formula; symmetry; system; theory; remark; result; lab value
SnYSr2N3; No. 11; -; DFT-r2SCAN; -; heat of formation -1.00 eV/atom; -
SrCoO5As; No. 15; -; r2SCAN+U; -; bulk modulus B0 109 GPa; -
Sn2Fe4NbTi; No. 123; -; DFT-r2SCAN; -; bulk modulus B0 140 GPa; -
RuY2O5; No. 194; -; DFT-r2SCAN; -; total magnetic moment per atom 0.00 Bohr magnetons per atom; -
Be2Cu4PdCo3; No. 123; -; DFT-r2SCAN; -; total magnetic moment per atom 0.00 Bohr magnetons per atom; -
Se2Br2; Aea2; -; r2SCAN+rVV10; -; total magnetic moment per atom 0.00 Bohr magnetons per atom; -
KClF4; No. 140; -; DFT-r2SCAN; -; atomic volume 16.6 A^3/atom; -
BaAl2O6Te; No. 2; -; DFT-r2SCAN; -; atomic volume 14.8 A^3/atom; -
Ni10Ca4H13; No. 129; -; DFT-r2SCAN; -; "mass density 5.08 g/cm3; energy relative to competing phases 34 meV/atom; atomisation energy per atom 3.51 eV/atom"; -
Sm2ZrCo2Si3; Cmcm; -; DFT-PBEsol; -; heat of formation -0.75 eV/atom; -
BaCo4N2; P-1; -; DFT-r2SCAN; -; "mass density 6.54 g/cm3; energy relative to competing phases 224 meV/atom; atomisation energy per atom 4.43 eV/atom; Fermi-level density of states 0.62 per eV per atom"; -
TaSc2MgS6; No. 74; -; r2SCAN+rVV10; -; atomic volume 21.1 A^3/atom; -
Cu3Ir4O12; Im-3; -; r2SCAN+U; the magnetic order is undecided; "maximum atomic magnetic moment μ_max 0.63 μB; saturation magnetisation μ_0M_s 0.47 T; unsigned degree of spin polarisation at EF 27 %; lowest energy among non-FM spin configurations, referenced to FM 2 meV per magnetic atom"; -
Cu2Ga5O2N; Cc; -; DFT-r2SCAN; -; "mass density 6.32 g/cm3; energy relative to competing phases 76 meV/atom; atomisation energy per atom 4.05 eV/atom; Fermi-level density of states 0.11 per eV per atom"; -
Au2O3; No. 152; -; the learned potential PET-MAD, at its own relaxed structure and not DFT's; -; "equilibrium volume predicted by a machine-learned interatomic potential 14.44 A^3/atom; MLFF-predicted E_form after MLFF relaxation -0.010 eV/atom; formation energy with respect to competing phases, with relaxations and energies from the same ML interatomic potential 124 meV/atom"; Au2O3 (Fdd2): volume = 12.95 Å³/atom (diffraction), formation enthalpy = -13 kJ/mol (powder, differential scanning calorimetry of thermal decomposition)
Zn4B6O13; I-43m; -; DFT-r2SCAN; -; calculated energy gap 4.07 eV; band gap = 5.8 eV
Mn2Cr2TiHf; No. 44; -; DFT-r2SCAN; the magnetic order is undecided; "maximum atomic magnetic moment μ_max 2.69 μB; saturation magnetisation μ_0M_s 0.00 T; unsigned degree of spin polarisation at EF 3 %"; -
Al3Pt2V; No. 164; -; DFT-r2SCAN; the magnetic order is undecided; "maximum atomic magnetic moment μ_max 2.15 μB; saturation magnetisation μ_0M_s 0.02 T; unsigned degree of spin polarisation at EF 30 %"; -
Ag2OF; P-3m1; -; DFT-r2SCAN; -; heat of formation -0.62 eV/atom; -
AlAgTe2; No. 26; -; DFT-r2SCAN; -; atomic volume 30.7 A^3/atom; AlAgTe2 (I-42d): volume = 29.31 Å³/atom (diffraction)
NiMg2B2; No. 127; plane: (0 0 1), along: 1 0 0; DFT-r2SCAN; -; "theoretical shear strength of the (001) planes in the a direction 10.5 GPa; γ at τ_max 20 %"; -
(211)-oriented cubic perovskite MgCsF3 surface; -; -; DFT-r2SCAN; -; ionization potential (IP) 7.57 eV; -
NaH3SSe; No. 12; -; diffusion Monte Carlo on cohesion (with LDA's fixed nodes); -; DMC atomization energy per atom 2.70 eV/atom; -
TaNb3Be4B4; P-6m2; -; r2SCAN, Reuss's bound at 300 K; -; bulk modulus in the Reuss approximation at room temperature from the r2SCAN meta-GGA 231.3 GPa; -
Nb3Te5; No. 12; -; r2SCAN+rVV10; -; heat of formation -0.54 eV/atom; -
Rb2Ba3Fe4WO13; P63mc; -; r2SCANh; -; heat of formation -2.33 eV/atom; -
(11-23)-oriented Hf3O surface; No. 167; -; DFT-r2SCAN; -; specific surface energy 1.99 J/m2; -
Sb2Te3; No. 166; -; vdW-DF3-opt2; -; total magnetic moment per atom 0.00 Bohr magnetons per atom; -
OsBa2C2; No. 164; -; DFT-r2SCAN; -; total magnetic moment per atom 0.00 Bohr magnetons per atom; -
NbBi2O5; No. 13; -; r2SCAN+rVV10; -; "mass density 8.26 g/cm3; energy relative to competing phases 41 meV/atom; atomisation energy per atom 5.27 eV/atom; Fermi-level density of states 0.04 per eV per atom"; -
PAt3O4; No. 85; -; r2SCAN+rVV10; -; heat of formation -1.12 eV/atom; -
ZrNiO3; No. 62; -; r2SCAN+U; -; total magnetic moment per atom 0.00 Bohr magnetons per atom; -